Calculated properties

With PBEsol, we obtain for monoclinic Ag3In2Sn2 in C2/m an elastic Debye temperature θD of 131.8 K.

Calculations on the (001) facet of orthorhombic Zr2CuGe4 in Cmcm (5.6 Å film) with PBEsol yield a near-Fermi-level density of states (DOS, window half-width ≈ 0.2 eV) of 0.538 states/eV per atom.

Calculations on CdHgSTe in R3m with HSE06 yield a theoretical HOMO-LUMO gap of 0.000 eV.

Calculations on a (100) film of In2Te (about 9 Å thick) with HSEsol yield a near-Fermi-level density of states (DOS, window half-width ≈ 0.2 eV) of 0.263 states/eV per atom.

Calculations on a neutral U vacancy in URuB4 in Cmmm (24-atom cell, from the pure elements) with HSE06 (remark: doubtful: it includes the strain energy of another functional's geometry) yield a formation energy E_f of 2.93 eV.

With PBEsol+D3(BJ), we obtain for orthorhombic BaCaSn in Pnma (remark: doubtful: it includes the strain energy of another functional's geometry) an E_form of -0.81 eV/atom.

With r2SCAN, we obtain for a B_{N} center (next to 3 Hf and 3 Nb) in trigonal HfTiNbN3 in P3m1 (1 in 27) (remark: doubtful: the result may have an error that comes from the set-up or the analysis) a near-Fermi-level density of states (DOS, window half-width ≈ 0.4 eV) of 0.355 states/eV per atom.

Calculations on the (11-20) facet of hexagonal BaCaAs2 in P-6m2 (7.1 Å film) with LDA (remark: doubtful: it includes the strain energy of another functional's geometry) yield a surface energy per unit area of 0.86 J/m^2.

Calculations on the (010) facet of monoclinic In2AsSb in C2/m (10.1 Å film) with HSE06 yield a theoretical band gap Eg of 0.00 eV. In experiments on InAs0.50Sb0.50 (alloy, zinc blende, F-43m), the band gap is 0.11 eV (film, 5 K, magneto-infrared transmission).

With SevenNet-0 (machine-learned potential), we obtain for a Vac_{N}^0 center in hexagonal Ta4NbVN6 in P-6 (36-atom cell, from the pure elements) a formation energy E_f of 1.79 eV.

With HSE06+D3(BJ), we obtain for a sheet of W2Se3Te in P2/m (2 layers) a theoretical direct gap Eg,dir of 1.795 eV and an orientationally averaged effective hole mass (harmonic average) of 0.893 m₀.

With PBEsol, we obtain for a neutral Co-on-Ti antisite (13-fold site) in Ti5Co2 in C2/c (28-atom cell, Co-rich) (remark: doubtful: it relaxed to a cell whose proportions differ from the given one's by over 8%) a formation energy E_f of -0.19 eV.

Calculations on a neutral Hg vacancy (site 3 of 3) in CdHg3Zn3Te7 in R3m (42-atom cell, from the pure elements) with r2SCAN+SOC (remark: doubtful: it includes the strain energy of another functional's geometry) yield a formation energy E_f of 1.34 eV.

Calculations on the (100) facet of orthorhombic Rb2TlBr3 in Immm (9.5 Å film) with HSE12 yield a theoretical direct gap Eg,dir of 4.761 eV.

Calculations on the (001) facet of monoclinic SnGeO4 in C2/m (14.8 Å film) with r2SCAN yield an electron affinity (EA) of 5.63 eV.

Calculations on a Ga_{Sc}^0 center in tetragonal ScHf2Ga9 in P4/mmm (48-atom cell) with r2SCAN yield an avg. 1NN radial relaxation around the defect (+ outward, − inward) of -0.038 angstrom and a displacement d_max of the most displaced host atom of 0.040 angstrom.

With HSE06+D3(BJ), we obtain for a sheet of SbSe2 in R-3m (4 layers) (remark: doubtful: the result may have an error that comes from the set-up or the analysis) an electron work function of 5.49 eV.

Calculations on a Cu_{Ca} center in rhombohedral Li2CaMgCl6 in R3 (1 in 4) with r2SCAN+rVV10 (remark: doubtful: the run may have ended in a false, metastable or unconverged electronic or spin state) yield a theoretical widest DOS gap near the Fermi level EF of 4.880 eV and a theoretical HOMO-LUMO gap of 0.000 eV.

With r2SCAN, we obtain for orthorhombic PtNi2Al3 in Pmmm a lattice parameter a of 2.941 angstrom, a b-axis lattice constant of 5.848 angstrom and a c of 8.831 angstrom.

With PBEsol, we obtain for trigonal InGeGaTe3 in P3m1 a bulk modulus B0 of 50 GPa.

Calculations on the (100) facet of tetragonal Ag2ZnIn in I4/mmm (6.2 Å film) with HSE06 yield a theoretical band gap Eg of 0.00 eV.

Calculations on monoclinic Hf3PtS4Te4 in P2/m with HSE06+D3(BJ) yield a near-Fermi-level density of states (DOS, window half-width ≈ 0.4 eV) of 0.200 states/eV per atom.

Calculations on a B_{i}^0 center in cubic Mn3AuN in Pm-3m (35-atom cell) with PBEsol+DMFT (remark: not the ground state) yield a maximum dynamically screened moment of a d shell in the paramagnetic state of 3.569 Bohr magnetons and a maximum instantaneous local moment of a d shell of 3.729 Bohr magnetons.

Calculations on the (10-10) surface of Hf2Zr3N4 in P-3m1 (8.3 Å film) with HSE06 yield a theoretical band gap Eg of 0.00 eV.